Calculated properties

We ran PBEsol on orthorhombic Cu3 Ta13 (Amm2) (in the Cu3Mo13 lattice) and found that its density of states within about 0.4 eV of the Fermi level is 0.756 states/eV per atom.

When hexagonal tungsten mononitride (P63mc) (+1.6% (0001) biaxial strain) is calculated with LDA, the density of states within about 0.4 eV of the Fermi level is 0.369 states/eV per atom.

When cubic Co4 Hf1 In4 Pt4 Zr3 (P-43m) is calculated with r2SCAN, the density of states within about 0.4 eV of the Fermi level is 0.246 states/eV per atom, the spin polarisation near the Fermi level is 48.41 % and the largest spin moment on one atom is 1.794 μB.

When rhombohedral B13C2 is calculated with r2SCAN, the density of states within about 0.4 eV of the Fermi level is 0.208 states/eV per atom.

We ran r2SCAN on monoclinic Ag4 Mg8 Pd2 Si1 Sn1 (C2/m) and found that its density of states within about 0.4 eV of the Fermi level is 0.271 states/eV per atom.

When hexagonal niobium disulphide (P63/mmc) (uniaxial [11-20] strain of -1%) is calculated with rVV10, the density of states within about 0.4 eV of the Fermi level is 0.608 states/eV per atom, the energy relative to the unstrained cell is 0.830 meV/atom and the uniaxial stress, positive in tension is -1.501 GPa.

When BeCu2PbSe4 (C2) is calculated with r2SCAN, the density of states within about 0.4 eV of the Fermi level is 0.358 states/eV per atom and the energy relative to the I-42m order is 5.020 meV/atom.

We ran rev-vdW-DF2 on Pb5SnS5Te (P3m1) (-1.5% biaxial strain in the (0001) plane) and found that its density of states within about 0.4 eV of the Fermi level is 0.075 states/eV per atom, its energy relative to the unstrained cell is 2.813 meV/atom and its mean in-plane stress, positive in tension is -1.012 GPa.

We ran PBEsol on tetragonal Pb6 S1 Se6 Te1 Zn2 (I4mm) and found that its density of states within about 0.4 eV of the Fermi level is 0.101 states/eV per atom.

We ran r2SCAN on trigonal C1 Si5 (P3m1) and found that its density of states within about 0.4 eV of the Fermi level is 0.077 states/eV per atom.

When trigonal Hf2 Se10 Sn1 V2 (P-3m1) is calculated with HSE06, the density of states within about 0.4 eV of the Fermi level is 0.193 states/eV per atom, the spin polarisation near the Fermi level is 88.70 % and the largest spin moment on one atom is 1.427 μB.

When L12-ordered CoPt3 (noncoplanar tetrahedral spin state) is calculated with AM05, the density of states within about 0.4 eV of the Fermi level is 1.550 states/eV per atom, the largest spin moment on one atom is 1.880 μB and the energy relative to the parallel start is 72.60 meV per Co atom. Experimentally, CoPt3 (Pm-3m) has an ordered moment of 1.64 μB (for Co, polarized neutron diffraction).

We ran AM05 on cubic Ba2 Mn1 Nb1 O6 (Fm-3m) (NM calculation) and found that its density of states within about 0.4 eV of the Fermi level is 0.577 states/eV per atom and its energy relative to the ferromagnetic start is 694.5 meV per Mn atom.

When cubic lithium superoxide (Pa-3) (pressurized to 5 GPa) is calculated with LDA, the density of states within about 0.4 eV of the Fermi level is 1.097 states/eV per atom.

When hexagonal Re2 U1 (P63/mmc) (uniaxial [0001] strain of +3%) is calculated with PBEsol, the density of states within about 0.4 eV of the Fermi level is 1.739 states/eV per atom and the uniaxial stress, positive in tension is 5.366 GPa.

When orthorhombic As4 Hf1 Ni8 Zr1 (Cmmm) is calculated with r2SCAN, the density of states within about 0.4 eV of the Fermi level is 0.695 states/eV per atom.

We ran r2SCAN+rVV10 on orthorhombic B4 Cr1 V1 (Pmma) and found that its density of states within about 0.4 eV of the Fermi level is 0.359 states/eV per atom, its spin polarisation near the Fermi level is 17.85 % and its largest spin moment on one atom is 2.066 μB.

We ran HSE06 on MgCu5S5Se (P3m1) (-1.5% biaxial strain in the (0001) plane) and found that its density of states within about 0.4 eV of the Fermi level is 0.498 states/eV per atom.

When trigonal Al2 In4 N3 Sb3 (P3m1) (in the In4Al2N3As3 lattice) is calculated with LAK, the density of states within about 0.4 eV of the Fermi level is 0.203 states/eV per atom.

When RuIr3O8 (Immm) is calculated with r2SCAN, the density of states within about 0.4 eV of the Fermi level is 0.463 states/eV per atom.

We ran BLYP on orthorhombic Ag6 Mn1 Ni5 (Immm) and found that its density of states within about 0.4 eV of the Fermi level is 1.041 states/eV per atom, its spin polarisation near the Fermi level is -25.23 % and its largest spin moment on one atom is 3.726 μB.

We ran r2SCAN on Ni6CoSi7 (P4/mmm) (on the lattice of Ru6CoSi7) and found that its density of states within about 0.4 eV of the Fermi level is 0.427 states/eV per atom.

When rhombohedral Mn12 Si5 (R32) is calculated with LAK, the density of states within about 0.4 eV of the Fermi level is 0.627 states/eV per atom, the spin polarisation near the Fermi level is -44.44 % and the largest spin moment on one atom is 3.582 μB.

We ran BEEF-vdW on triclinic C8 Co1 Fe1 Sr6 (P-1) and found that its density of states within about 0.4 eV of the Fermi level is 0.349 states/eV per atom, its spin polarisation near the Fermi level is -20.89 % and its largest spin moment on one atom is 1.159 μB.